Calculated properties

hexagonal RaSnO3 (space group P63/mmc) by r2SCAN meta-GGA → bulk modulus 114 GPa
orthorhombic AlHfF7 (space group Pnma) by r2SCAN meta-GGA → density 5.11 g/cm³, energy above competing phases 42 meV/atom, cohesive energy 5.73 eV/atom
tetragonal CaPdAs(116) surface (space group I41md) by r2SCAN meta-GGA → adsorption energy of whole H2 in r2SCAN -0.25 eV
triclinic Li15W4O20 (space group P-1) by r2SCAN+U → shear modulus 50 GPa, Young's modulus 124 GPa
Os2GeSi2 (space group Pbcn) by r2SCAN meta-GGA → shear modulus 132 GPa, Young's modulus 332 GPa
zincochromite (zinc chromite) by r2SCAN meta-GGA → density 5.39 g/cm³, energy above competing phases -58 meV/atom, cohesive energy 5.11 eV/atom [experimental value: density 5.29 g/cm³ (298 K)]
cubic NaSrTaSiO6 (space group F-43m) by r2SCAN meta-GGA → hole self-trapping energy 0.32 eV, depth of the self-trapped hole's level 1.13 eV
hexagonal YCo3GeB(10-12) surface (space group P6/mmm) by r2SCAN meta-GGA → work function 4.3 eV
RbBaBiTeO6 (space group F-43m), (110) surface by r2SCAN+rVV10 → surface energy 1.0 J/m2
hexagonal CsTi28B32O8N8 (space group P-6m2) by r2SCAN+rVV10 → density 4.40 g/cm³, energy above competing phases 28 meV/atom, cohesive energy 6.86 eV/atom, states at Fermi level 0.19 per eV per atom
V2CdC (space group P-3m1), face: (1 0 6) by r2SCAN meta-GGA → mean surface energy of the equilibrium shape 0.46 J/m², share of the equilibrium shape on its main form of face 82 %, flatness of the equilibrium shape 9.7, elongation of the equilibrium shape 1, sphericity of the equilibrium shape 0.44, share of the equilibrium shape on {106} 17 %
CsCa3O (space group P4mm) by r2SCAN meta-GGA → density 2.01 g/cm³, energy above competing phases 89 meV/atom, cohesive energy 3.15 eV/atom, states at Fermi level 0.68 per eV per atom
D024 TiPd3 (space group P63/mmc) by r2SCAN meta-GGA → formation energy -0.7 eV/atom [experimental value: formation enthalpy -260 kJ/mol]
cubic Y4Rh2N (space group Fd-3m) by r2SCAN meta-GGA → magnetic moment 0.0 μB/atom
Hf3C2As2 (space group R-3m), (0001) surface by DFT (PBEsol) → surface energy 0.3 J/m2
trigonal Ta5In2C4 (space group P-3m1), no spin by r2SCAN meta-GGA → formation energy -0.5 eV/atom